First-principles data

Hg27S26Se (F-43m, No. 216); HSEsol; mass density 7.74 g/cm3; decomposition energy (negative if stable) 1 meV/atom
La9Co2Pb3 (P-3m1); r²SCAN; B0 40 GPa
BaSi4O9 (P-6c2), gap: G0W0, wavelength: 193, thickness: 500; r2SCAN with independent particles and G0W0's gap, where absorption reaches 1 per μm (remark: by direct transitions alone, 1.42 eV above the indirect gap); absorption onset (α = 1 μm⁻¹) 9.07 eV
huttonite (O4SiTh); r²SCAN; B0 164 GPa
Se3SrZr (Pnma, No. 62); the Wannier-Mott model (on r2SCAN's masses and permittivity); exciton binding energy Eb (Wannier–Mott model) 0.066 eV; exciton radius in the hydrogenic Wannier-Mott model 11.8 Å
N5Sc4Ta (I4/m, No. 87); r²SCAN; volume 11.1 Å³ per atom
AsHf2Ni (P2_1/m, No. 11); r²SCAN; G 92 GPa; Young modulus 232 GPa
FeNbO4 (C2/m, No. 12); HSE06; calculated min. direct gap 3.82 eV; bandgap calculated with spin–orbit coupling (SOC) 3.66 eV; vs measured: FeNbO4 (alloy, Pbcn): band gap 2.08 eV (photoelectrochemical spectral response)
Ge6Mn6Sc(0001) slab (P6/mmm, No. 191); RPBE; CO adsorption energy using the revised PBE functional of Hammer, Hansen and Nørskov -1.27 eV; COOH adsorption energy using the revised PBE functional of Hammer, Hansen and Nørskov -0.31 eV; difference in adsorption energies ΔΔE_ads(CO − COOH) at the RPBE level -0.97 eV
Ca8Ge7O24V (P-1, No. 2); r2SCANh; volume 10.3 Å³ per atom
O2SnSr (Pmmn, No. 59); the study of doping limits (r2SCAN+rVV10, against HSE06's band edges); E_CBM − E_pin for n-type doping -0.47 eV; Fermi-level limit for hole doping, measured upward from the top of the valence band 1.10 eV
GaGe3Ni2 (P-4m2, No. 115); r²SCAN; G 44 GPa; Young modulus 118 GPa